Simulation summary

## AlGa4BP4Sb2 [Cm], lattice parameters set to Ga4AlBAs4Sb2 values
HSEsol results
calculated smallest direct gap: 1.121 eV
hole mass (harmonic mean over directions): 0.171 m_e

## C6H8B2O4 [P-1], (010) in-plane biaxial strain of +1.2%
evGW@r²SCAN results
calculated smallest direct gap: 6.649 eV

## Ga4BP5 [I-4m2]
optB88-vdW results
calculated smallest direct gap: 0.717 eV

## 2H-MoTe2, (11-20) in-plane biaxial strain of +1.5%
rVV10 results
calculated smallest direct gap: 0.911 eV
experiment: unstrained MoTe2 (P63/mmc): smallest direct gap = 1.03 eV (room-temperature photoluminescence)

## HgSnPbSe3 [P2_1/m]
HSE06 results
calculated smallest direct gap: 1.170 eV

## Pb4SrSe4S [Immm], biaxially strained by -3% in the (100) plane, cell otherwise fixed
AM05 results
calculated smallest direct gap: 0.778 eV

## α-TeO2, (001) in-plane biaxial strain of +3%
DD-RSH-CAM results
calculated smallest direct gap: 4.745 eV
median energy of the optical transitions: 8.058 eV
experiment: unstrained TeO2 (alpha-TeO2 (paratellurite), P41212): smallest direct gap = 3.79 eV (powder, diffuse reflectance spectroscopy)

## C3H6N8O [P21/c], at 1 GPa
HSE06+D3(BJ) results
calculated smallest direct gap: 4.311 eV